Compound  Space group  Case  Theory  Remark  Result  experimental value
CaMg2AlN3  P63mc  -  r2SCAN+rVV10  -  E_f -1.12 eV atom⁻¹  -
tetragonal Ba12HfO8(O2)6  No. 139  -  DFT-r2SCAN  -  compression modulus 80 GPa  -
tetragonal V3O6(AsO4)  No. 115  -  r2SCAN+rVV10  -  compression modulus 68 GPa  -
rhombohedral NaAgCl2  No. 166  -  DFT-r2SCAN  -  net magnetization 0.00 μ_B/atom  -
orthorhombic CoIr2  No. 71  -  DFT-r2SCAN  -  crystallographic density D_x 18.65 g cm⁻³; formation energy with respect to competing phases 47 meV per atom; cohesive energy E_c 6.25 eV atom⁻¹; electronic density of states at the Fermi level N(E_F) 1.11 per eV per atom  -
tetragonal Hf2TaSi2  No. 127  (211) facet  DFT-PBEsol  -  WF 4.14 eV  -
hexagonal Y2Ni3Ga  No. 194  (10-12) facet  RPBE  -  non-dissociative N2 adsorption energy with the RPBE functional -0.44 eV  -
monoclinic SnTe3  No. 12  (201) facet  r2SCAN+rVV10  -  surface energy σ 0.24 J m⁻²  -
rhombohedral CeBN2  No. 167  -  DFT-r2SCAN  -  modulus of elasticity in shear 58 GPa; elastic modulus 154 GPa  -
rhombohedral Na2Ba3O4  No. 166  -  r2SCAN+rVV10  -  compression modulus 72 GPa  -
monoclinic AlRuF6  No. 14  -  DFT-r2SCAN  -  cell volume per atom 11.4 Å³ per atom  -
monoclinic Na8SrZnW2N8  No. 5  -  the study of doping limits (r2SCAN, against HSE06's band edges)  -  n-type doping limit below the CBM 0.85 eV  -
Sr7PtSn8O24  P4mm  -  r2SCANh  -  crystallographic density D_x 6.69 g cm⁻³; formation energy with respect to competing phases 54 meV per atom  -
BaMgO2  Cmcm  -  DFT-r2SCAN  -  net magnetization 0.00 μ_B/atom  -
orthorhombic Li2SiTe3  No. 36  -  DFT-HSE06  -  net magnetization 0.00 μ_B/atom  -
rhombohedral Zr8P3S9  No. 166  -  r2SCAN+rVV10  -  net magnetization 0.00 μ_B/atom  -
orthorhombic CaSF  No. 64  -  DFT-HSE06  -  calculated bandgap energy 2.42 eV  -
rhombohedral manganese mononitride  No. 167  -  DFT-r2SCAN  -  crystallographic density D_x 4.37 g cm⁻³; formation energy with respect to competing phases 185 meV per atom; cohesive energy E_c 4.41 eV atom⁻¹; electronic density of states at the Fermi level N(E_F) 0.44 per eV per atom  -
delafossite silver aluminate  No. 166  -  DFT-r2SCAN  -  cell volume per atom 11.0 Å³ per atom  AgAlO2 (P63/mmc): volume 11.09 Å³/atom (diffraction)
ZrTiGe  P4/nmm  (112) surface  DFT-r2SCAN  -  surface energy σ 2.02 J m⁻²  -
hexagonal ZnWN2  No. 186  temperature: 300  DFT-r2SCAN  without scattering by electrons  r2SCAN-BTE phonon thermal conductivity at 300 K, maximised over all directions 31.84 W/(m K); isotropic average of the lattice thermal conductivity tensor at 300 K without isotopic disorder (phonon Boltzmann equation, r2SCAN meta-GGA) 26.28 W/(m K); lattice thermal conductivity along the a axis at 300 K from the Boltzmann transport equation with r2SCAN 31.84 W/(m K); lattice thermal conductivity along the b axis at 300 K (BTE, r2SCAN) 31.84 W/(m K); c-axis phonon thermal conductivity κ_ph at T = 300 K (Boltzmann transport equation, r²SCAN meta-GGA) 12.08 W/(m K)  -
half-Heusler ZrRuTe  -  -  DFT-r2SCAN  -  crystallographic density D_x 8.53 g cm⁻³; formation energy with respect to competing phases -53 meV per atom; cohesive energy E_c 5.58 eV atom⁻¹  -
Bi(TeO3)I  P21/c  -  DFT-HSE06  -  calculated bandgap energy 3.32 eV  -
orthorhombic RhSbTe  No. 62  (101) facet  DFT-r2SCAN  -  WF 4.78 eV  -
tetragonal Ca4SnSe2S3  No. 129  -  DFT-r2SCAN  -  modulus of elasticity in shear 37 GPa; elastic modulus 91 GPa  -
hexagonal Ag3In  No. 194  -  DFT-r2SCAN  -  modulus of elasticity in shear 22 GPa; elastic modulus 62 GPa  Ag3In (alloy, P63/mmc): Young's modulus 82.3 GPa (303 K, nanoindentation)
monoclinic lead pyrovanadate  No. 12  -  DFT-r2SCAN  -  static dielectric constant for point-charge screening 18.0  -
tetragonal BaSr2BiI3  No. 123  (001) facet  DFT-r2SCAN  -  surface energy σ 0.22 J m⁻²  -
tetragonal CdSiI2F4  No. 82  (101) facet  DFT-r2SCAN  -  surface energy σ 0.06 J m⁻²  -
monoclinic GaAsO3  No. 15  -  DFT-HSE06  -  calculated smallest direct gap 5.29 eV  -
tetragonal TiCu5In2  No. 123  -  DFT-r2SCAN  -  modulus of elasticity in shear 40 GPa; elastic modulus 107 GPa  -
AlTi4N3 MAX phase  -  -  DFT-r2SCAN  -  E_f -1.64 eV atom⁻¹  -